At the r2SCAN level, a neutral Rh-on-Pt antisite in Rh2Pt (Pnma) (24-atom cell, Rh-rich) shows a formation energy of -0.01 eV.
According to TM, a V_Sc (q = 0) center (12-fold site) in yttrium scandium oxide (Y2Sc2O) (P4/mmm) (30-atom supercell, elemental reference states) (remark: doubtful: it includes the strain energy of another functional's geometry) has a formation energy of 1.96 eV.
According to PBEsol+SOC, the (101) face of uranium copper antimonide (UCuSb2) (P4/nmm) (7.8-Å-thick slab) has a work function of 4.39 eV.
According to mBEEF, the (100) surface of InAlS2 (C2) (20.0 Å film) has an ionization energy of 4.91 eV.
At the r2SCAN level, a Fe_Co center in filled skutterudite Co4SnSb12 (sublattice concentration 1/8) (remark: doubtful: the cells may differ in a second way, such as a distortion that only some of them made, so their differences needn't come from the stated change) shows a DOS within ~0.4 eV of EF of 0.323 states/eV per atom.
According to PBEsol+DMFT, the (001) face of TaPd2 intermetallic (I4/mmm) (4.2-Å-thick slab) has a largest lasting magnetic moment of any d shell in the paramagnetic regime of 0.023 Bohr magnetons, a largest equal-time local magnetic moment of any d shell of 0.819 Bohr magnetons and a ratio of the quasiparticle effective mass to the band mass of 1.022.
According to r2SCAN+rVV10, SrMnTeO6 (P312) has a magnetic moment of 0.33 μ_B/atom.
At the optPBE-vdW level, a neutral N interstitial in ZnGa3Al12 (P4/mmm) (32-atom cell) shows a DOS within ~0.4 eV of EF of 0.377 states/eV per atom.
According to PBEsol, the (11-20) face of yttrium nickel selenide (Y2Ni2Se) (R-3m) (7.8-Å-thick slab) has a DOS within ~0.2 eV of EF of 0.705 states/eV per atom and a maximum spin magnetic moment on a single atom of 0.000 Bohr magnetons.
According to PBEsol, the (100) face of strontium magnesium rhodium oxide (Sr2MgRhO6) (I4/m) (5.5-Å-thick slab) (remark: not the ground state) has an electron affinity of 5.69 eV.
At the LDA level, the (010) face of TaWMo2 intermetallic (Immm) (6.7-Å-thick slab) shows a DOS within ~0.2 eV of EF of 1.036 states/eV per atom.
According to HSE06, a (010)-oriented film of Ca6Pd5Ag intermetallic (roughly 15 Å in thickness, corresponding to a {110} face of the cubic parent) (remark: doubtful) has a DOS within ~0.2 eV of EF of 0.292 states/eV per atom.
At the SCAN+rVV10 level, a Bi_Sn center (next to 6 Pd and 3 Pt) in PdPtSn intermetallic (P-62m) (sublattice concentration 1/9) (remark: doubtful: it includes the strain energy of another functional's geometry) shows a substitution energy of 1.21 eV.
At the PBEsol level, the (010) surface of Mn2Fe2Co (Fmmm) (3.9 Å film) shows a work function of 4.93 eV.
At the HSE06 level, Ag2ZnIn (I4/mmm) shows a DOS within ~0.4 eV of EF of 0.243 states/eV per atom.
According to r2SCAN+D3(BJ), the (100) face of scandium silver selenide (ScAgSe2) (P2_12_12_1) (9.9-Å-thick slab) (remark: doubtful: it includes the strain energy of another functional's geometry) has a surface energy σ of 0.76 J/m^2.
At the HLE16 level, a Rh_Ge center in diamond-cubic germanium (sublattice concentration 1/32) shows a calculated maximum gap around the Fermi energy of 0.497 eV and a calculated gap between the highest occupied and lowest unoccupied levels of 0.000 eV.
At the PBEsol level, FePt3 intermetallic (I4/mmm) shows a DOS within ~0.2 eV of EF of 1.106 states/eV per atom, a mean magnitude of the group velocity on the Fermi surface of 2.777 10⁵ m/s, a spin polarization ratio near the Fermi energy of -7.35 % and a maximum spin magnetic moment on a single atom of 3.075 Bohr magnetons. In the lab, FePt3 (Cu3Au type, Pm-3m) shows an ordered moment of 3.3 μB (for Fe, 0 K, saturation moment).
At the MACE-MPA-0 (machine-learned potential) level, barium strontium calcium oxide (Ba4SrCaO6) (C2/m) shows a volume of 19.8 Å^3/atom.
According to PBEsol, the (110) face of NiAu2 intermetallic (I4/mmm) (4.0-Å-thick slab) has an average distance from each atom to its closest neighbor of 2.544 angstrom, a slab thickness between the outermost nuclei of 2.123 angstrom and a minimum atomic pair distance r_min of 2.544 angstrom.
At the PBEsol level, a Cu_Mg center (site 2 of 2) in magnesium cadmium zinc telluride (Mg2CdZn3Te6) (P1) (sublattice concentration 1/4) shows a substitution energy of 2.06 eV.
At the LDA level, the (001) face of bismuth gallium oxide (Bi3GaO6) (P2_1/c) (16.2-Å-thick slab) (remark: doubtful: the cells may differ in a second way, such as a distortion that only some of them made, so their differences needn't come from the stated change) shows an electron affinity of 3.10 eV.
At the r2SCAN level, an O_i (q = 0) center in Nb4V2CN5 (P3m1) (cell size N_atoms = 48) shows a DOS within ~0.4 eV of EF of 0.315 states/eV per atom.
At the SOGGA11 level, a V_C (q = 0) center (site 5 of 6) in Nb3WSi2C6 (P3m1) (cell size N_atoms = 36) shows a DOS within ~0.4 eV of EF of 0.468 states/eV per atom.
According to PET-OMat-S (machine-learned potential), the (001) face of CrAu8Ag2 intermetallic (P-1) (22.7-Å-thick slab) (remark: not the ground state) has a surface energy σ of 0.94 J/m^2.
At the vdW-DF level, rubidium sodium iridium bromide (Rb2NaIrBr6) (P-3m1) (remark: doubtful: it includes the strain energy of another functional's geometry) shows a formation enthalpy of -1.48 eV atom⁻¹.
According to PBEsol, the (10-10) face of Sc2Fe3Cu intermetallic (P6_3/mmc) (12.5-Å-thick slab) has a magnetic moment of 0.76 μ_B/atom.
According to PBEsol, the (10-10) face of magnesium cadmium zinc selenide (MgCdZnSe3) (P6_3mc) (3.6-Å-thick slab) has an ionization energy of 5.67 eV.
According to HSE06@PBE, the (100) surface of AlGa2N3 (Cmc21) (9.5 Å film) has a calculated VBM–CBM gap of 3.51 eV. Experimentally, AlGa2N3 (alloy, P63mc) has a band gap of 4.09 eV (film, photoluminescence peak).
According to rev-vdW-DF2, WTiSi2C4(11-20) (P3m1) (7.9-Å-thick slab) (remark: doubtful: it includes the strain energy of another functional's geometry) has a surface energy σ of 2.35 J/m^2.
According to PET-OMAD-S (machine-learned potential), Pb2CN2Br2 (C2/m) has a volume of 22.7 Å^3/atom.
At the HISS level, an In_Co center in cobalt zirconium silicide (Co2ZrSi2) (I4/mmm) (sublattice concentration 1/10) shows a DOS within ~0.4 eV of EF of 0.307 states/eV per atom.